We ran SG4 on CdZnBeS2Se in P21, No. 4 and found that its ⟨ε∞⟩ is 6.365 and its directionally averaged long-wavelength refractive index is 2.523. When YSeI in Pmmn, No. 59 ((001) in-plane biaxial strain of -1%) is calculated with MACE-MPA-0+D3(BJ) (machine-learned potential), the strain-induced change in total energy is 1.544 meV per atom and the average in-plane stress (σxx + σyy)/2 (tensile > 0) is -0.719 GPa. When ZnSbP in P3m1 is calculated with r2SCAN+rVV10 (remark: without LO-TO splitting), the highest Γ-point phonon frequency is 213 1/cm. When SiBiS3 in P-31m, No. 162 is calculated with LDA, the average volume per atom is 23.0 Å^3/atom. As measured, Ta (Im-3m) has a plasma energy of 7.2 eV (295 K, Drude fit). We ran AM05 on bcc tantalum and found that its density of states within about 0.2 eV of the Fermi energy is 1.304 states/eV per atom, its average Fermi velocity is 6.162 10⁵ m/s, its intraband plasma frequency ωp (isotropic average) is 9.185 eV and its mean ρ0 × λ over crystal directions is 4.112 10⁻¹⁶ Ω m². In the lab, Hg2Ca (phase not stated) shows a formation enthalpy of -169 kJ/mol (298 K, Knudsen effusion mass spectrometry). When Hg2Ca in Imma, No. 74 is calculated with PBEsol, the formation energy is -0.55 eV/atom. As measured, unstrained Sn2S3 (Pnma) has a volume of 23.28 Å³/atom (diffraction). We ran PBEsol on ottemannite (tin sesquisulfide) (ε_[010] = +1%, uniaxial) and found that its average volume per atom is 22.9 Å^3/atom. We ran PBEsol on TaMo in Fd-3m and found that its density of states within about 0.2 eV of the Fermi energy is 0.690 states/eV per atom, its average Fermi velocity is 6.933 10⁵ m/s, its intraband plasma frequency ωp (isotropic average) is 8.047 eV and its mean ρ0 × λ over crystal directions is 6.414 10⁻¹⁶ Ω m².